Simulation summary

Formula & Space group & Case & Functional & Remark & Result & expt. \\
\hline
K2Cd(CN)4 & Fd-3m, #227 & - & vdW-DF2 & - & calculated Eg 5.93 eV & - \\
Cs2CrO4 & Pnma, #62 & - & rVV10 & - & length of lattice vector a 8.390 angstrom; lattice constant b 6.281 angstrom; unit-cell parameter c 11.163 angstrom & a = 8.363, b = 6.226, c = 11.135 Å (diffraction, on the paper's own axes) \\
cubic TlI & - & - & PBE+D3 & - & average volume per atom 36.8 Å^3/atom & volume 36.99 Å³/atom (diffraction) \\
Be & P6_3/mmc, #194 & - & rVV10 & - & bulk elastic modulus 126 GPa & bulk modulus 114.3 GPa (single crystal, 300 K, Reuss value from measured single-crystal elastic constants) \\
spinel ZnFe2O4 & Fd-3m & - & PBE+D3 & in its own antiferromagnetic order & total magnetic moment per atom 0.00 μB per atom & - \\
CrB-type PrNi & - & - & PBE+D3 & - & average volume per atom 21.6 Å^3/atom & volume 22.06 Å³/atom (diffraction) \\
rock-salt CoO & Fm-3m, #225 & - & BLYP & the mean of the levels into which its lower symmetry splits it & long-wavelength transverse optical (TO) phonon frequency 316 cm⁻¹ & zone-centre TO phonon 349 cm⁻¹ (infrared) \\
orthorhombic LaScO3 & - & r2SCAN-optimized structure & DD-r2SCANH with spin-orbit coupling & - & calculated smallest valence-to-conduction band separation at the same k-point 6.64 eV & band gap 6.0 eV (onset of optical conductivity) \\